Computed values

| compound | space group | system | lab value | functional | remark | result |
|---|---|---|---|---|---|---|
| MoSeTe | P-3m1 | sheet, 1 layer | - | GLLB-SC | - | calculated smallest direct gap 1.969 eV |
| Si5Ge2Sn3 | R3m | - | - | SCAN | - | density of states within about 0.4 eV of the Fermi level 0.055 states/eV per atom |
| Si3GeC2O2S2 | P1 | - | - | PBE | doubtful | hole mass (harmonic mean over directions) 2.553 m_e |
| Ni | - | (111) facet, 6.0 Å film | work function 5.22 eV (fcc, single crystal, (111) face, thermionic emission) | PBE | - | work function 5.08 eV |
| rock-salt LiI | - | - | band gap 6.0 eV | HSE06@PBE | - | calculated smallest direct gap 5.428 eV |
| AlScN2 | P4/mmm | (110) facet, 15.0 Å film | - | r2SCAN | - | calculated band gap 1.53 eV |
| 2H-MoTe2 | P63/mmc | 2D form, 1 layer | - | rVV10 | - | electron effective mass 0.58 electron masses |
| GaAlPSb | P3m1 | (11-20) surface, 8.2 Å film | - | HSE06+D3(BJ) | - | calculated smallest direct gap 1.934 eV |
| CdAg | - | thin (11-20)-oriented layer, about 8 Å thick, with Cu for the outermost Ag | - | revPBE | - | work function 3.50 eV |
| MgPb7S8 | P2/m | - | - | LDA | doubtful: it includes the strain energy of another functional's geometry | formation energy -0.71 eV per atom |
| NiAsSe | P213 | phosphorus substituting for selenium, 1 in 8 | - | MACE-MPA-0 (machine-learned potential) | - | substitution energy 0.07 eV |
| NbTa3O10 | Pm | - | - | r2SCAN | - | formation energy -2.96 eV per atom |
| beta-BaFe2S4 | I4/m | neutral Ba interstitial, 28-atom cell | - | PBE | - | largest shift of a host atom 1.180 Å |
| MoWGeSi3 | P21/m | neutral silicon-on-tungsten antisite, 24-atom cell, from the pure elements | - | PBEsol | doubtful: it includes the strain energy of another functional's geometry | formation energy 4.22 eV |
| AlInNSb | R3m | neutral indium-on-aluminum antisite, 28-atom cell | - | r2SCAN | - | density of states within about 0.4 eV of the Fermi level 0.207 states/eV per atom |
| NbTiGe4 | F222 | (110) facet, 8.7 Å film | - | PBEsol | - | work function 4.20 eV |
| In2TeSe | Cm | 2D form, 1 layer | - | r²SCAN+D3(BJ) | - | electron effective mass 0.20 electron masses |
| Al4CuCo | P4/mmm | - | - | PBEsol | - | density of states within about 0.4 eV of the Fermi level 0.523 states/eV per atom |
| hcp Zn | P63/mmc | - | volume 15.21 Å³/atom (diffraction) | PET-OMat-S (machine-learned potential) | - | volume 15.1 Å³ per atom |
| wurtzite GeC | P63mc | - | - | PBEsol | - | lattice constant a 3.228 Å; lattice constant c 5.311 Å; density 5.864 g/cm³; mean distance to the nearest neighbour 1.979 Å; shortest distance between two atoms other than H 1.979 Å |
| Al2PAs | Cm | - | - | GFN1-xTB (tight binding) | - | bulk modulus 69 GPa |
| SnGeS2 | Pmc21 | sheet, 1 layer | - | rev-vdW-DF2 | doubtful | electron effective mass 1.08 electron masses |
| TaWMo | Fmm2 | (100) surface, 7.9 Å film | - | PET-MAD-S 1.6 (machine-learned potential) | - | surface energy 3.58 J/m² |
| InAlGaN3 | Cc | - | - | PBEsol | - | volume 12.2 Å³ per atom |